DFT results

W$_{3}$MoSe$_{4}$Te$_{3}$S (space group Pm, #6), +2.25% shear strain between [100] and [010]
functional: PBE+D3(BJ)
remark: doubtful
average electron effective mass: 0.46 mₑ

Mn$_{4}$O$_{3}$S$_{3}$ (space group R32, #155), -1.5% biaxial strain in the (0001) plane
functional: MACE-MPA-0 (machine-learned potential)
strain energy E$_{s}$: 3.116 meV/atom
half-trace of the in-plane stress tensor (compression negative): -2.253 GPa

IrAl (space group Pm-3m), on the lattice of NiAl
functional: PET-OMAD-S (machine-learned potential)
isotropic shear modulus μ (Hill approximation): 190.9 GPa
E$_{Hill}$: 498.2 GPa
single-crystal elastic constant C11: 631.8 GPa
single-crystal elastic constant C12: 323.2 GPa
single-crystal elastic constant C44: 220.1 GPa
Poisson's ratio ν$_{H}$ in the Hill approximation: 0.305

Ga$_{2}$AlP$_{3}$ (space group I-4m2, #119), -0.8% biaxial strain in the (001) plane
functional: DFT-PBE
strain component in the direction normal to (001): 0.709 %

CuAu-ordered InGaP$_{2}$ (space group P-4m2, #115)
functional: PET-OMat-S (machine-learned potential)
remark: without LO-TO splitting
highest optical phonon frequency at Γ: 325 1/cm
experimental value: InGaP2 (alloy, F-43m): highest zone-centre phonon = 372 cm⁻¹ (infrared transmission)

GdO (space group R3m)
functional: DFT-PBEsol
maximum spin magnetic moment on a single atom: 6.770 μ_B

SnWO$_{5}$ (space group I4mm, #107)
functional: DFT-PBEsol
cell volume per atom: 18.7 Å3/atom

RuFeS$_{4}$ (space group P2/m, #10)
functional: DFT (LDA)
density: 5.731 g/cc
mean nearest-neighbour (NN) spacing: 2.219 Å
a-axis lattice constant: 4.427 Å
cell length b: 3.430 Å
cell length c: 5.441 Å
conventional unit cell angle β: 90.08 degrees

Pb$_{2}$SnTiO$_{6}$ (space group P4/mmm, #123)
functional: MACE-MPA-0 (machine-learned potential)
single-crystal elastic constant C44: 80.19 GPa

TaNS (space group P2$_{1}$/c, #14)
functional: DFT (LDA)
cell volume per atom: 13.1 Å3/atom

SrHfO$_{3}$ (space group Pm-3m, #221), on the lattice of SrRuO3
functional: DFT-PBEsol
mean nearest-neighbour (NN) spacing: 2.117 Å
⟨d$_{NN}$⟩ (Hf site, 6-fold coordination): 1.955 Å

Nb$_{6}$WC$_{2}$As$_{5}$ (space group P3m1, #156)
functional: DFT-PBE
calculated energy gap: 0.00 eV

Ba$_{5}$EuAu$_{20}$Zn$_{2}$ (space group Pmm2, #25)
functional: PBE+U
magnetic moment: 0.25 μB per atom

LaBiGa$_{2}$O$_{6}$ (space group P4/mmm, #123)
functional: SevenNet-0 (machine-learned potential)
remark: without LO-TO splitting
highest optical phonon frequency at Γ: 630 1/cm

Nb3Mo3Al2 (space group R32), -2% biaxial strain in the (0001) plane
functional: rSCAN
calculated energy gap: 0.00 eV

CdMgS2 (space group P3m1)
functional: DFT-PBE
calculated minimum direct band gap: 1.917 eV